Computed values

According to PET-MAD-S 1.6 (machine-learned potential), intermetallic K$_{3}$NaAu$_{8}$ in P3m1 has a bulk modulus of 63 GPa.
According to SCAN, a two-dimensional crystal of ZrPtS$_{2}$Se$_{2}$ (remark: doubtful) has an electron affinity of 5.19 eV.
At the EAM (force field) level, intermetallic Ag$_{2}$CuAl$_{2}$ in C2/m shows a shear modulus (Hill average) of 37.19 GPa and a Young's modulus (Hill average) of 101.3 GPa.
According to PBE, La$_{4}$AgHgCu$_{2}$Sb$_{8}$ in I$\bar{4}$2m (remark: doubtful) has a density of states within about 0.4 eV of the Fermi level of 0.214 states/eV per atom.
At the LDA level, a (111)-oriented surface of intermetallic Au$_{3}$Zn in Pm$\bar{3}$m (11.6 Å film) (remark: doubtful: the k-mesh, or the interpolation on it, may be too coarse) shows a density of states within about 0.2 eV of the Fermi level of 0.385 states/eV per atom.
At the HSE06@PBE level, a sheet of Pb2SO shows an ionization potential of 4.94 eV.
At the r2SCAN level, neutral Ge on the W site (Ge$_\text{W}$) (next to 3 Ge and 7 Si) in W$_{3}$GeSi$_{5}$ in Fmm2 (27-atom cell) shows a density of states within about 0.4 eV of the Fermi level of 0.212 states/eV per atom.
At the r²SCAN+D3(BJ) level, the (10-11) surface of ilmenite-type LiNbO3 in R-3 (17.3 Å film) shows an ionization potential of 7.70 eV.
At the LDA level, rock-salt magnesia shows a calculated smallest direct gap of 5.049 eV. Experimentally, MgO (Fm-3m) has a band gap of 7.8 eV (magnesia).
According to HSE06, a neutral Si vacancy (site 2 of 2) in ScSi2NbO8 in I-4m2 (36-atom cell) has a calculated widest gap near the Fermi level of 3.160 eV and a calculated gap between filled and empty levels of 3.160 eV.
According to PBE, Sc$_{2}$GaAlO$_{6}$ (scandium gallium aluminum oxide) in R3 has an energy of mixing from Sc3AlO6 and Ga3AlO6 in the R3 structure of 9.482 meV/atom.
According to PBEsol, a (11$\bar{2}$0)-oriented surface of Pb$_{4}$SnS$_{2}$Te$_{3}$ in R$\bar{3}$m (4.4 Å film) has an electron affinity of 3.53 eV.
At the HSE06@PBE level, a (11$\bar{2}$0)-oriented surface of MgZnO$_{2}$ (magnesium zinc oxide) in R$\bar{3}$m (7.5 Å film) shows an ionization potential of 6.05 eV.
According to r2SCAN, orthorhombic arsenic has a density of states within about 0.2 eV of the Fermi level of 0.056 states/eV per atom.
According to PBE, Y2O3 in R-3c has an elastic constant C44 of 64.01 GPa, a Poisson's ratio (Hill average) of 0.301, a longitudinal speed of sound in a polycrystal of 6.614 km/s, a transverse speed of sound in a polycrystal of 3.526 km/s and an elastic Debye temperature of 478.0 K. When Y2O3 (Ia-3) is measured, the Poisson's ratio is 0.3 (polycrystal, 99.99% dense, ultrasonic pulse-echo), the longitudinal speed of sound is 6.876 km/s (polycrystal, 99.99% dense, ultrasonic pulse-echo) and the transverse speed of sound is 3.67 km/s (polycrystal, 99.99% dense, ultrasonic pulse-echo). When Y2O3 (cubic, Ia-3) is measured, the Debye temperature is 465 K (single crystal).
At the revTPSS level, a film, in (110) orientation, of barium telluride (about 10 Å thick) shows an ionization potential of 4.03 eV.
According to PBEsol, ZrSiC2 in R3m has a formation energy of 0.03 eV/atom.
At the PBEsol level, substitutional N on the O site (N$_\text{O}$) (site 2 of 3) in GeSi$_{3}$O$_{8}$ in C2/m (6.25% N) shows a calculated widest gap near the Fermi level of 2.741 eV and a calculated gap between filled and empty levels of 0.735 eV.
According to PBEsol, a neutral vacant O site (Va$_\text{O}$) (4-fold site) in indium germanate in Fd$\bar{3}$m (44-atom cell, from the pure elements) has a formation energy of 4.13 eV.
At the LDA level, a (10$\bar{1}$0)-oriented surface of wurtzite aluminum arsenide (13.9 Å film) shows an electron affinity of 3.95 eV. As measured, AlAs (F-43m) has an electron affinity of 3.5 eV (300 K).
At the LDA level, a neutral N vacancy in rock-salt ZrN in Fm-3m (54-atom cell) shows a density of states within about 0.4 eV of the Fermi level of 0.340 states/eV per atom.
According to PBE, a (11$\bar{2}$0)-oriented surface of Al$_{2}$NP in P3m1 (8.7 Å film) has a surface energy of 0.29 J/m2.
According to HSE06@PBE, BaSrF$_{4}$ (barium strontium fluoride) in Pmn2$_{1}$ has a calculated band gap of 8.85 eV.
At the PBEsol level, substitutional Zn on the Cu site (Zn$_\text{Cu}$) in beta-cuprous iodide in P6$_{3}$mc (1 in 18) shows a substitution energy of 1.00 eV.